Computed values

formula & space group & case & functional & remark & volume per atom [Å^3/atom] & experiment \\
\hline
AlGa3Sb4 & R3m & - & PET-OMat-S (machine-learned potential) & - & 30.1 & - \\
TiCrC2 & R-3m & -0.8% biaxial strain in the (0001) plane & PBEsol & - & 8.8 & - \\
SnGe2Se3 & Cm & - & LDA & - & 23.1 & - \\
In2GaAlP4 & Cm & - & r2SCAN & - & 22.8 & - \\
Re3B & Cmcm & at 6 GPa & PET-OMat-S (machine-learned potential) & - & 12.4 & Re3B (Cmcm) at ambient pressure: volume 12.21 Å³/atom (diffraction) \\
Al3PtRu4Ti2 & R3m & +1.5% [0001] uniaxial strain & PBE & - & 14.2 & - \\
Sn3Si4C5Ge2 & Cm & - & PET-OMat-S (machine-learned potential) & - & 15.7 & - \\
Al3B5Si & Amm2 & - & PBE & - & 10.1 & - \\
NbSn3S7Se & P3m1 & - & PBE+D3(BJ) & - & 21.2 & - \\
In5P2As2Sb & R3m & - & MACE-MPA-0+D3(BJ) (machine-learned potential) & - & 28.6 & - \\
CoSbS & P213 & -1% uniaxial strain along [001] & PBE & - & 16.5 & unstrained CoSbS (Pmn21): volume 17.15 Å³/atom (diffraction) \\
GdHgCd & P63/mmc & - & MACE-MPA-0 (machine-learned potential) & - & 25.0 & - \\
WVN2 & R-3m & - & PET-OMAD-S (machine-learned potential) & doubtful: it relaxed to a cell whose proportions differ from the given one's by over 8% & 9.3 & - \\
PbSnGeSi & Pmm2 & ε_biax = -1.5% in the (001) plane & PET-OMAD-S (machine-learned potential) & - & 28.7 & - \\
In2Ag9Sb & P2/m & - & PBEsol & - & 18.0 & - \\
B20 cobalt monogermanide & P213 & - & LDA & - & 11.6 & - \\
AlGa4As5 & Cm & +1% [010] uniaxial strain & PBE & - & 24.0 & - \\
BST50 (BaSrTi2O6) & Cm & ε_biax = +0.8% in the (010) plane & MACE-MPA-0 (machine-learned potential) & - & 13.1 & - \\
BiPtRhLi & F-43m & - & PBEsol & - & 16.3 & - \\
Bi4Mn2CaSr & P4mm & -2.4% [100] uniaxial strain & PBE & not the ground state & 28.7 & - \\
B3 zirconium carbide & - & - & PBEsol & - & 16.0 & ZrC (Fm-3m): volume 12.98 Å³/atom (298 K, diffraction) \\
TiK4CO6 & C2 & - & PBEsol & - & 16.3 & - \\
PtCu & P4/mmm & - & EAM (force field) & - & 12.8 & - \\
lonsdaleite germanium & - & - & PBEsol & - & 22.8 & Ge (Fd-3m): volume 22.63 Å³/atom (diffraction) \\